DFT results

mBJ predicts that rock-salt BaTe in Fm-3m (+2% biaxial strain in the (110) plane, other dimensions held) (remark: doubtful) has an electron effective mass of 0.44 m0.

optB88-vdW predicts that AlBN2 in #115 (-1% biaxial strain in the (110) plane) has an electron effective mass of 0.43 m0.

In experiments on unstrained Mg2Si (Fm-3m), the smallest direct gap is 2.17 eV (roughly, at 77 K, by reflectivity). TPSS gives β-Mg2Si (+0.5% biaxial strain in the (110) plane) (remark: doubtful: the gap is so narrow that the bands may be crossed or inverted) a calculated direct band gap of 1.970 eV.

r²SCAN predicts that InAlSb2 in P-4m2 (on the lattice of GaAlSb2) has an electron effective mass of 0.26 m0.

In the lab, Mg (P63/mmc) shows a C44 of 16.4 GPa (experimental value quoted from the AIP Handbook), a Poisson's ratio of 0.29 (isotropic), a longitudinal speed of sound of 5750 m/s, a transverse speed of sound of 3050 m/s (298 K, annealed) and a Debye temperature of 403 K (calorimetric). PET-OMAD-S (machine-learned potential) gives hcp Mg an elastic tensor component C44 of 18.28 GPa, a Poisson's ratio (Voigt–Reuss–Hill average) of 0.266, a polycrystalline P-wave velocity of 5.853 km s⁻¹, a transverse elastic wave velocity in the polycrystal of 3.303 km s⁻¹ and an elastic-constant Debye temperature T_D of 388.0 K.

LAK predicts that lithium aluminum germanide (LiAlGe) in #129 has a calculated band gap of 0.00 eV.

In experiments on TiB2 (P6/mmm), a = 3.031, c = 3.238 Å (diffraction) and the density is 4520 kg/m³ (hexagonal). GGA-PBEsol predicts that AlB2-type TiB2 has a lattice parameter along the a axis of 3.018 angstrom, a lattice constant c of 3.184 angstrom, a ρ_calc of 4.595 g/cm³, an avg. NN distance r_NN of 1.948 angstrom, a minimum distance from Ti to its nearest neighbors of 2.360 angstrom and a longest Ti bond length in the first coordination shell of 2.360 angstrom.

GGA-PBEsol predicts that lithium titanium telluride (LiTiTe2) in #164 has a volume of 22.3 Å^3/atom.

PET-OMAD-S (machine-learned potential) gives full-Heusler HfPd2Ga a polycrystalline P-wave velocity of 3.852 km s⁻¹, a transverse elastic wave velocity in the polycrystal of 1.115 km s⁻¹ and an elastic-constant Debye temperature T_D of 150.4 K.

In the lab, V3Si (Pm-3n) shows a volume of 13.03 Å³/atom (diffraction). LAK predicts that A15 V3Si in Pm-3n has a volume of 13.3 Å^3/atom.

r²SCAN gives hafnium tantalum carbide (HfTa3C4) in #123 a bulk elastic modulus of 312 GPa.

GGA-PBEsol predicts that zirconium titanium boride (ZrTi2B6) in #166 has a bulk elastic modulus of 257 GPa.